Crystal, Space group, System, Theory, Remark, Result, measured
BeCdSSe(112̄0), P3m1, d_slab = 9.5 Å, DFT-PBEsol, -, calculated minimum direct band gap 1.734 eV, -
BeZn₄S₅(100), I4̄m2, d_slab = 3.7 Å, hybrid DFT (HSE06), -, calculated minimum direct band gap 4.076 eV, -
ordered Hg₀.₅Zn₀.₅S₀.₂₅Te₀.₇₅(010), Cm, d_slab = 8.7 Å, DFT (r2SCAN), -, calculated minimum direct band gap 1.466 eV, -
AsSeCl, C2/m, "two-dimensional (2D) nanosheet, 2 monolayers", HSE12, -, calculated minimum direct band gap 2.046 eV; hole eff. mass (directional harmonic avg.) 0.697 m_0, -
Pb2SnS3, Pmmn, "(010) surface, 6.2 Å film", DFT (LDA), -, calculated minimum direct band gap 0.939 eV, -
ordered Ga₀.₆Al₀.₄P₀.₆Sb₀.₄, R3m, -, DFT (r2SCAN), doubtful: the gap is so narrow that the bands may be crossed or inverted, calculated minimum direct band gap 0.061 eV, -
MgScGa, -, "(110)-cut slab, ca. 9 Å thick", HSE12, -, calculated minimum direct band gap 0.548 eV, -
Ga₃Al₂SbN₃As₃(101̄0), P31m, d_slab = 15.4 Å, HSEsol, -, calculated minimum direct band gap 0.845 eV, -
ordered GeS₀.₅Se₀.₂₅Te₀.₂₅(112̄0), R3m, d_slab = 9.8 Å, hybrid DFT (HSE06), -, calculated minimum direct band gap 1.508 eV, -
MgCuP(110), F4̄3m, d_slab = 8.2 Å, hybrid DFT (HSE06), -, calculated minimum direct band gap 1.149 eV, -
RbAgS₃(001), C2/c, d_slab = 10.5 Å, hybrid DFT (HSE06), -, calculated minimum direct band gap 2.613 eV, -
ordered Mg₀.₅Cd₀.₅Te, Pmc2₁, -, r2SCAN+D4, -, calculated minimum direct band gap 2.107 eV, -
InGa3PAs3, P1, "(010) surface, 6.0 Å film", HSEsol, -, calculated minimum direct band gap 1.184 eV, -
ordered PbS₀.₂Se₀.₄Te₀.₄, Imm2, -, DFT (LDA), -, calculated minimum direct band gap 0.371 eV, -
Sr3Bi2, P-3m1, "(11-20) surface, 11.2 Å film", hybrid DFT (HSE06), -, calculated minimum direct band gap 0.557 eV, -
ordered Sc₀.₂₅In₀.₅Ga₀.₂₅N(010), Cm, d_slab = 8.0 Å, hybrid DFT (HSE06), "doubtful: the k-mesh, or the interpolation on it, may be too coarse", calculated minimum direct band gap 0.251 eV, -
SrRu₂O₆(101̄1), P3̄1m, d_slab = 6.8 Å, DFT-PBEsol, doubtful: the gap is so narrow that the bands may be crossed or inverted, calculated minimum direct band gap 0.161 eV, "bulk SrRu2O6 (P-31m): band gap 0.4 eV (single crystal, 10 K, Ru L3 RIXS)"
Y₂SnTe₄(001), C2/m, d_slab = 20.3 Å, HSE12s+SOC, -, calculated minimum direct band gap 1.121 eV, -
orthorhombic antiperovskite Sr₃SiO(001), -, d_slab = 10.6 Å, HSE12s, -, calculated minimum direct band gap 0.347 eV, "Sr3SiO (Pnma): optical gap 0.84 eV (from a Tauc plot for a direct gap, at room temperature, by diffuse reflectance, on a pressed powder)"
ScIn2N3, P3m1, "(11-20) surface, 7.0 Å film", DFT-PBEsol, -, calculated minimum direct band gap 0.974 eV, -
ordered Cd₀.₂₅Zn₀.₇₅S₀.₅Te₀.₅(112̄0), P3m1, d_slab = 8.3 Å, DFT (LDA), -, calculated minimum direct band gap 1.612 eV, -
HfTi₂SiO₈(100), Cmm2, d_slab = 9.6 Å, hybrid DFT (HSE06), -, calculated minimum direct band gap 2.806 eV, -
nickel dioxide, P6₃mc, "two-dimensional (2D) nanosheet, layer number N = 1", optPBE-vdW, -, calculated minimum direct band gap 1.512 eV, -
Ga2SeS, R3m, "sheet, 1 layer", DFT (LDA), -, calculated minimum direct band gap 2.256 eV, -